First-principles data

MACE-MPA-0 (machine-learned potential) gives monoclinic CuCd$_{2}$GaTe$_{4}$ (Cm) a G$_{VRH}$ of 14.56 GPa, a Young's modulus (Voigt–Reuss–Hill average) of 38.71 GPa, an isotropic Poisson ratio (VRH) of 0.329, a speed of sound (longitudinal, polycrystalline) of 3.215 km/s, a transverse wave speed c$_{T}$ in a polycrystalline solid of 1.622 km/s and a θ$_{D}$ from elastic constants of 169.6 K.

SevenNet-0 (machine-learned potential) predicts that trigonal SnGe$_{6}$Pb (P3m1) has a G$_{VRH}$ of 9.37 GPa, a Young's modulus (Voigt–Reuss–Hill average) of 26.07 GPa, an elastic stiffness coefficient c$_{11}$ of 51.84 GPa, an elastic stiffness coefficient c$_{12}$ of 32.10 GPa, an elastic stiffness coefficient c$_{13}$ of 33.91 GPa and an elastic stiffness coefficient c$_{33}$ of 55.86 GPa.

PET-OMAD-S (machine-learned potential) gives rhombohedral Hf$_{2}$Zr$_{3}$N$_{5}$ (R$\bar{3}$m) a G$_{VRH}$ of 143.8 GPa, a Young's modulus (Voigt–Reuss–Hill average) of 362.6 GPa, an elastic stiffness coefficient c$_{11}$ of 432.5 GPa, an elastic stiffness coefficient c$_{12}$ of 139.7 GPa, an elastic stiffness coefficient c$_{13}$ of 185.8 GPa and an elastic stiffness coefficient c$_{33}$ of 385.1 GPa.

MACE-MPA-0 (machine-learned potential) predicts that tetragonal PbSnNb$_{2}$O$_{6}$ (P4/mmm) has a G$_{VRH}$ of 45.13 GPa, a Young's modulus (Voigt–Reuss–Hill average) of 125.2 GPa, an elastic stiffness coefficient c$_{11}$ of 279.9 GPa, an elastic stiffness coefficient c$_{12}$ of 136.6 GPa, an elastic stiffness coefficient c$_{13}$ of 137.9 GPa and an elastic stiffness coefficient c$_{33}$ of 276.8 GPa.

PBE predicts that B1 magnesium monoxide has a G$_{VRH}$ of 120.0 GPa, a Young's modulus (Voigt–Reuss–Hill average) of 285.1 GPa, an elastic stiffness coefficient c$_{11}$ of 275.1 GPa, an elastic stiffness coefficient c$_{12}$ of 91.09 GPa and an elastic stiffness coefficient c$_{44}$ of 143.3 GPa. Experiment gives it a shear modulus of 130 GPa (rock salt, 293 K), a Young's modulus of 310 GPa (ceramic, 298 K), a C11 of 289.2 GPa (single crystal, 298 K), a C12 of 96.5 GPa (rock salt, single crystal, 293 K) and a C44 of 154.8 GPa (300 K).

PBEsol gives hexagonal In$_{2}$GaAlSe$_{6}$ (P$\bar{6}$m2) (remark: doubtful) a G$_{VRH}$ of 19.35 GPa, a Young's modulus (Voigt–Reuss–Hill average) of 52.79 GPa, an elastic stiffness coefficient c$_{11}$ of 86.17 GPa, an elastic stiffness coefficient c$_{12}$ of 69.33 GPa, an elastic stiffness coefficient c$_{13}$ of 37.40 GPa and an elastic stiffness coefficient c$_{33}$ of 122.3 GPa.

PBEsol gives wurtzite aluminium arsenide a G$_{VRH}$ of 37.84 GPa, a Young's modulus (Voigt–Reuss–Hill average) of 96.67 GPa, an elastic stiffness coefficient c$_{11}$ of 128.2 GPa, an elastic stiffness coefficient c$_{12}$ of 50.62 GPa and an elastic stiffness coefficient c$_{13}$ of 36.73 GPa. When AlAs (F-43m) is measured, the shear modulus is 42.4 GPa and the Young's modulus is 116 GPa.

PBE+D3(BJ) predicts that trigonal Bi$_{2}$TeSe (P3m1) has a G$_{VRH}$ of 24.19 GPa, a Young's modulus (Voigt–Reuss–Hill average) of 60.71 GPa, an elastic stiffness coefficient c$_{11}$ of 82.13 GPa, an elastic stiffness coefficient c$_{12}$ of 22.55 GPa, an elastic stiffness coefficient c$_{13}$ of 29.56 GPa and an elastic stiffness coefficient c$_{33}$ of 50.53 GPa.

PET-OMAD-S (machine-learned potential) gives hexagonal NbAs (niobium monoarsenide) (P$\bar{6}$m2) a G$_{VRH}$ of 86.78 GPa, a Young's modulus (Voigt–Reuss–Hill average) of 218.7 GPa, an elastic stiffness coefficient c$_{11}$ of 203.2 GPa, an elastic stiffness coefficient c$_{12}$ of 88.55 GPa, an elastic stiffness coefficient c$_{13}$ of 132.3 GPa and an elastic stiffness coefficient c$_{33}$ of 318.3 GPa.

SevenNet-l3i5 (machine-learned potential) predicts that tetragonal Eu$_{3}$In$_{2}$O$_{5}$F$_{2}$ (I4/mmm) has a G$_{VRH}$ of 33.71 GPa, a Young's modulus (Voigt–Reuss–Hill average) of 91.47 GPa, an elastic stiffness coefficient c$_{11}$ of 151.7 GPa, an elastic stiffness coefficient c$_{12}$ of 99.99 GPa, an elastic stiffness coefficient c$_{13}$ of 75.89 GPa and an elastic stiffness coefficient c$_{33}$ of 152.3 GPa.

PET-OMat-S (machine-learned potential) gives trigonal CdHgSSe (P3m1) a G$_{VRH}$ of 14.88 GPa, a Young's modulus (Voigt–Reuss–Hill average) of 40.34 GPa, an elastic stiffness coefficient c$_{11}$ of 66.87 GPa, an elastic stiffness coefficient c$_{12}$ of 39.23 GPa, an elastic stiffness coefficient c$_{13}$ of 32.31 GPa and an elastic stiffness coefficient c$_{33}$ of 79.00 GPa.

GFN1-xTB (tight binding) gives Al2PAs (P-4m2) a G$_{VRH}$ of 32.69 GPa, a Young's modulus (Voigt–Reuss–Hill average) of 84.71 GPa, an elastic stiffness coefficient c$_{11}$ of 120.8 GPa, an elastic stiffness coefficient c$_{12}$ of 31.54 GPa, an elastic stiffness coefficient c$_{13}$ of 54.82 GPa and an elastic stiffness coefficient c$_{33}$ of 97.48 GPa.

PBEsol gives hexagonal CdZn$_{2}$O$_{3}$ (P6$_{3}$mc) a G$_{VRH}$ of 28.60 GPa, a Young's modulus (Voigt–Reuss–Hill average) of 79.73 GPa, an elastic stiffness coefficient c$_{11}$ of 160.4 GPa, an elastic stiffness coefficient c$_{12}$ of 100.2 GPa, an elastic stiffness coefficient c$_{13}$ of 101.5 GPa and an elastic stiffness coefficient c$_{33}$ of 210.6 GPa.

PBE gives SrIn2SbP (P63mc) (on the lattice of CaIn2SbP) a G$_{VRH}$ of 25.71 GPa, a Young's modulus (Voigt–Reuss–Hill average) of 66.19 GPa, an elastic stiffness coefficient c$_{11}$ of 87.13 GPa, an elastic stiffness coefficient c$_{12}$ of 31.93 GPa, an elastic stiffness coefficient c$_{13}$ of 35.28 GPa and an elastic stiffness coefficient c$_{33}$ of 87.06 GPa.

PET-MAD-S 1.6 (machine-learned potential) gives Sn (Cmmm) (remark: doubtful) a G$_{VRH}$ of 25.08 GPa, a Young's modulus (Voigt–Reuss–Hill average) of 63.28 GPa, an isotropic Poisson ratio (VRH) of 0.262, a speed of sound (longitudinal, polycrystalline) of 3.359 km/s, a transverse wave speed c$_{T}$ in a polycrystalline solid of 1.909 km/s and a θ$_{D}$ from elastic constants of 206.5 K. Measurements on Sn (I41/amd) find a shear modulus of 18 GPa, a Young's modulus of 50 GPa (293 K, annealed), a longitudinal speed of sound of 3.32 km/s (polycrystal, 295 K) and a transverse speed of sound of 1.67 km/s (293 K, isotropic solid). Measurements on Sn (metallic, I41/amd) find a Debye temperature of 200 K. Measurements on Sn (tetragonal, I41/amd) find a Poisson's ratio of 0.33 (298 K).

PBE predicts that α-quartz SiO2 (P3221) has a G$_{VRH}$ of 44.05 GPa, a Young's modulus (Voigt–Reuss–Hill average) of 94.50 GPa, an elastic stiffness coefficient c$_{11}$ of 83.50 GPa, an elastic stiffness coefficient c$_{12}$ of 6.17 GPa and an elastic stiffness coefficient c$_{13}$ of 13.79 GPa. When it is measured, the shear modulus is 44.3 GPa (295 K, Voigt-Reuss-Hill average of measured elastic constants), the Young's modulus is 95.6 GPa (single crystal, Hill average of measured single-crystal constants), the C11 is 86.8 GPa (quartz, trigonal, single crystal, 298 K), the C12 is 6.99 GPa (α-quartz, single crystal, 298 K) and the C13 is 12 GPa (α-quartz, single crystal, 293 K, ultrasonic).